Simulation summary

* cubic platinum diarsenide (PtAs2) [#205]: PET-OMat-S (machine-learned potential) average volume per atom 19 Å³/atom [measured: volume 17.70 Å³/atom (diffraction)]
* diamond-cubic Ge [Fd-3m]: RPBE average volume per atom 25 Å³/atom [measured: volume 22.64 Å³/atom (298 K, diffraction)]
* cubic F4Na3Rb [#221]: DFT (PBEsol) average volume per atom 16 Å³/atom
* Re2MoO9 [Cmmm]: MACE-MPA-0 (machine-learned potential) average volume per atom 15 Å³/atom
* SiSn [P-6m2]: PET-OMAD-S (machine-learned potential) average volume per atom 27 Å³/atom
* orthorhombic AlAsIn3P2Sb [#25]: PET-OMat-S (machine-learned potential) average volume per atom 28 Å³/atom
* trigonal PbSSe2Sn2 [#164]: DFT (PBE) average volume per atom 28 Å³/atom
* orthorhombic Sc5Te2VZr [#38]: PET-MAD-S 1.6 (machine-learned potential) average volume per atom 23 Å³/atom
* orthorhombic KNi2O4Rb3 [#38]: SevenNet-l3i5 (machine-learned potential) average volume per atom 23 Å³/atom
* B4 zinc(II) oxide: DFT (PBE) average volume per atom 12 Å³/atom [measured: volume 11.80 Å³/atom (diffraction)]
* fluorite-type nickel disilicide: DFT (r2SCAN) average volume per atom 13 Å³/atom [measured: volume 13.17 Å³/atom (diffraction)]
* tetragonal Hf3O8Zr [#121]: MACE-MPA-0+D3(BJ) (machine-learned potential) average volume per atom 11 Å³/atom
* TaNbB2 [Amm2]: DFT (PBEsol) average volume per atom 11 Å³/atom
* orthorhombic Al4BiSb3W4 [#44]: PET-OMat-S (machine-learned potential) average volume per atom 18 Å³/atom
* monoclinic InN6Sc3Y2 [#8]: PET-OMAD-S+D3(BJ) (machine-learned potential) average volume per atom 12 Å³/atom
* orthorhombic H4MoN2Si [#38]: rev-vdW-DF2 average volume per atom 11 Å³/atom
* LiNbO3-type lithium tantalate: PET-MAD-S 1.6 (machine-learned potential) average volume per atom 10 Å³/atom [measured: volume 10.57 Å³/atom (293 K, diffraction)]
* monoclinic HfO6Si2 [#5]: DFT (PBEsol) average volume per atom 16 Å³/atom
* orthorhombic AsGeMgP [#24]: SevenNet-0 (machine-learned potential) average volume per atom 24 Å³/atom
* orthorhombic nickel germanide [#62]: DFT (PBEsol) average volume per atom 13 Å³/atom [measured: volume 13.40 Å³/atom (diffraction)]
* orthorhombic AsFe3NiP [#31]: MACE-MPA-0 (machine-learned potential) average volume per atom 12 Å³/atom
* trigonal AlAsGaN [#156]: SevenNet-l3i5 (machine-learned potential) average volume per atom 17 Å³/atom
* wurtzite zinc(II) selenide [#186]: DFT (PBEsol) average volume per atom 22 Å³/atom [measured: volume 22.39 Å³/atom (diffraction)]
* triclinic Al6BGaP8 [#1]: DFT (LDA) average volume per atom 19 Å³/atom
* monoclinic O5TaV [#11]: DFT (PBEsol) average volume per atom 13 Å³/atom [measured: O5TaV (Pnma): volume 16.19 Å³/atom (diffraction)]
* hexagonal AuGeY [#186]: PET-OMat-S (machine-learned potential) average volume per atom 21 Å³/atom [measured: volume 20.52 Å³/atom (diffraction)]
* monoclinic Ge3STe2 [#8]: DFT (PBEsol) average volume per atom 24 Å³/atom
* trigonal Co2Nb3S12Ta3 [#150]: PET-OMat-S (machine-learned potential) average volume per atom 17 Å³/atom
* rhombohedral Pt3S2Se3Te [#146]: DFT (PBEsol) average volume per atom 20 Å³/atom
* monoclinic MoO5Sn [#11]: rev-vdW-DF2 average volume per atom 13 Å³/atom
* hexagonal GePt6Si2 [#174]: DFT (PBEsol) average volume per atom 15 Å³/atom
* orthorhombic Ga2MnTi [#47]: DFT (PBEsol) average volume per atom 14 Å³/atom